Computed values

With r²SCAN+rVV10, we obtain for Ag4 Au5 Cu1 in P2/m an average volume per atom of 17 Å^3/atom.

With r2SCAN meta-GGA, we obtain for zeta-Ti4N3 an average volume per atom of 11 Å^3/atom.

With r2SCAN meta-GGA, we obtain for Ru3 V5 in P4/mmm (biaxially strained by +1.5% in the (001) plane) an average volume per atom of 13 Å^3/atom.

With HSE06+D3(BJ), we obtain for C6H8N2O3 in C2/c (at 3 GPa) an average volume per atom of 8 Å^3/atom. Experimentally, C6H8N2O3 (C2/c) at ambient pressure has a volume of 9.15 Å³/atom (120 K, diffraction).

With PET-MAD-S 1.6 (machine-learned potential), we obtain for Co1 Nb6 in I4/mmm (under uniaxial strain of +0.75% in the [001] direction) an average volume per atom of 17 Å^3/atom.

Calculations on Na2ScTiO4 in P2/m with optPBE-vdW yield an average volume per atom of 11 Å^3/atom.

With HSE06+D3, we obtain for S5 Te1 W2 Zr1 in Cm an average volume per atom of 21 Å^3/atom.

Calculations on Cu2 Ge1 Te4 Zn1 in C2 with DFT (PBEsol) yield an average volume per atom of 27 Å^3/atom.

With DFT (PBEsol), we obtain for orthorhombic perovskite YScO3 (under uniaxial strain of +1% in the [100] direction) an average volume per atom of 12 Å^3/atom.

With PET-OMat-S (machine-learned potential), we obtain for Co3 Mn2 in R-3m an average volume per atom of 12 Å^3/atom.

Calculations on Li4 O5 U1 in I4/m (biaxially strained by +2.25% in the (001) plane) with HSE06 hybrid DFT yield an average volume per atom of 10 Å^3/atom.

Calculations on Al1 Fe5 Si4 in P4/mmm with PET-OMat-S (machine-learned potential) yield an average volume per atom of 11 Å^3/atom.

Calculations on CrFe2Al in F-43m with SevenNet-0 (machine-learned potential) yield an average volume per atom of 12 Å^3/atom.

With SevenNet-0 (machine-learned potential), we obtain for Co4 Ir2 Ta1 V3 in Amm2 (remark: doubtful: it relaxed to a cell whose proportions differ from the given one's by over 8%) an average volume per atom of 13 Å^3/atom.

Calculations on Ge2 Pd2 U1 in I4/mmm with DFT (PBEsol) yield an average volume per atom of 18 Å^3/atom.

With DFT (PBEsol), we obtain for As4 Cu2 Sr3 Zn2 in P-3m1 (biaxially strained by +2.4% in the (0001) plane) an average volume per atom of 23 Å^3/atom.

With DFT (PBEsol), we obtain for MgIn2Se2Te2 in C2 (-2.4% biaxial strain in the (001) plane) an average volume per atom of 30 Å^3/atom.

With PET-MAD-S 1.6+D3(BJ) (machine-learned potential), we obtain for C7H3F2N in P21/m an average volume per atom of 11 Å^3/atom. In the lab, it shows a volume of 11.80 Å³/atom (172 K, diffraction).

With HSEsol, we obtain for Hf1 P1 Rh1 in Pnma an average volume per atom of 15 Å^3/atom.

With PET-MAD-S 1.6 (machine-learned potential), we obtain for Ta8Pt in I4/mmm an average volume per atom of 18 Å^3/atom.

Calculations on Co2 Ga2 Hf1 Ir2 Ti1 in P-4m2 with DFT (PBEsol) yield an average volume per atom of 14 Å^3/atom.

With HSE06 hybrid DFT, we obtain for Pb2Mg2SSe3 in P4mm (at 1.5 GPa) an average volume per atom of 24 Å^3/atom.

With r2SCAN meta-GGA, we obtain for Co3 Mn2 Pt3 Re1 V3 in P-1 (biaxially strained by +0.75% in the (100) plane) (remark: doubtful) an average volume per atom of 14 Å^3/atom.

Calculations on Cu1 Ni3 P4 Sr2 in P-4m2 with DFT (PBEsol) yield an average volume per atom of 15 Å^3/atom.

With HSE06 hybrid DFT, we obtain for Au1 Ga1 Se2 in P42/m an average volume per atom of 34 Å^3/atom.

Calculations on Br2 Cl4 Cs2 Te1 in I4/mmm with DFT (PBEsol) yield an average volume per atom of 33 Å^3/atom.

With DFT (PBEsol), we obtain for Cl6 Cs2 Th1 in Fm-3m an average volume per atom of 34 Å^3/atom. In the lab, Cl6 Cs2 Th1 (P-3m1) shows a volume of 33.68 Å³/atom (diffraction).

Calculations on Li3NpS4 in Fmmm with DFT (PBEsol) yield an average volume per atom of 18 Å^3/atom.

Calculations on Mg5 Zn1 in Amm2 with HSE06 hybrid DFT yield an average volume per atom of 21 Å^3/atom.

Calculations on B2 O9 S2 in C2 with PET-OMat-S+D3(BJ) (machine-learned potential) yield an average volume per atom of 11 Å^3/atom.

With MS1, we obtain for NiAs-type ScTe in P63/mmc (under uniaxial strain of -2.4% in the [11-20] direction) an average volume per atom of 25 Å^3/atom.

Calculations on Se1 Sn1 Te1 Zn1 in I-4m2 with MACE-MPA-0 (machine-learned potential) yield an average volume per atom of 26 Å^3/atom.